Calculated properties

Q: What does SevenNet-0 (machine-learned potential) give for SrCaZr2O6 in I-42m (remark: without LO-TO splitting)?
A: The highest phonon wavenumber at q = 0 (without LO–TO splitting) is 782 cm-1.

Task: estimate the AM05 result for Cs2PtC2 in P-3m1 (remark: without LO-TO splitting).
Answer: highest phonon wavenumber at q = 0 (without LO–TO splitting) 1787 cm-1
In the lab, it shows a highest zone-centre phonon of 1835 cm⁻¹ (powder, Raman).

Q: What does SevenNet-0+D3(BJ) (machine-learned potential) give for ScCu2InO4 in C2/m (remark: without LO-TO splitting)?
A: The highest phonon wavenumber at q = 0 (without LO–TO splitting) is 674 cm-1.

Q: What does LDA give for AgIn in P4/mmm (+3.6% biaxial strain in the (001) plane) (remark: without LO-TO splitting)?
A: The highest phonon wavenumber at q = 0 (without LO–TO splitting) is 122 cm-1.

Task: estimate the PET-OMAD-S (machine-learned potential) result for Y2BiO2 in I4/mmm (remark: without LO-TO splitting).
Answer: highest phonon wavenumber at q = 0 (without LO–TO splitting) 532 cm-1

Task: estimate the r²SCAN result for ordered In0.5Al0.5Sb in P3m1 ((0001) biaxial strain, ε = +1%) (remark: without LO-TO splitting).
Answer: highest phonon wavenumber at q = 0 (without LO–TO splitting) 306 cm-1

Q: What does GFN1-xTB (tight binding) give for SnSi5Ge6 in C2 (remark: without LO-TO splitting)?
A: The highest phonon wavenumber at q = 0 (without LO–TO splitting) is 344 cm-1.

Q: What does MACE-MPA-0 (machine-learned potential) give for Pb2SnTiO6 in Pm (remark: without LO-TO splitting)?
A: The highest phonon wavenumber at q = 0 (without LO–TO splitting) is 678 cm-1.

Q: What does GFN1-xTB (tight binding) give for rock salt TiC in Fm-3m ((001) biaxial strain, ε = +1.5%) (remark: without LO-TO splitting)?
A: The highest phonon wavenumber at q = 0 (without LO–TO splitting) is 414 cm-1.

Task: estimate the PBEsol result for K2NiF4-type Ba2SnO4 ((001) biaxial strain, ε = -1.5%) (remark: without LO-TO splitting).
Answer: highest phonon wavenumber at q = 0 (without LO–TO splitting) 652 cm-1

Task: estimate the MACE-MPA-0+D3(BJ) (machine-learned potential) result for MgSnZn2O4 in P-42m (P = 8 GPa) (remark: without LO-TO splitting).
Answer: highest phonon wavenumber at q = 0 (without LO–TO splitting) 515 cm-1

Task: estimate the PBEsol+D3 result for HgS in P6_3mc (remark: without LO-TO splitting).
Answer: highest phonon wavenumber at q = 0 (without LO–TO splitting) 308 cm-1
As measured, HgS (P3121) has a highest zone-centre phonon of 342 cm⁻¹ (Raman and infrared spectroscopy).

Task: estimate the PBEsol result for rock salt MgO (uniaxial strain ε = +2% along [111]) (remark: without LO-TO splitting).
Answer: highest phonon wavenumber at q = 0 (without LO–TO splitting) 380 cm-1
Experimentally, unstrained MgO (rocksalt, Fm-3m) has a highest zone-centre phonon of 401 cm⁻¹ (powder, IR absorption).

Q: What does MEAM (force field) give for MnCoNi6 in R-3m (remark: without LO-TO splitting)?
A: The highest phonon wavenumber at q = 0 (without LO–TO splitting) is 301 cm-1.

Q: What does EAM (force field) give for FeCoPd2 in I-4m2 (remark: without LO-TO splitting)?
A: The highest phonon wavenumber at q = 0 (without LO–TO splitting) is 242 cm-1.

Q: What does PBEsol give for Ta2CP in P6_3/mmc (remark: without LO-TO splitting)?
A: The highest phonon wavenumber at q = 0 (without LO–TO splitting) is 658 cm-1.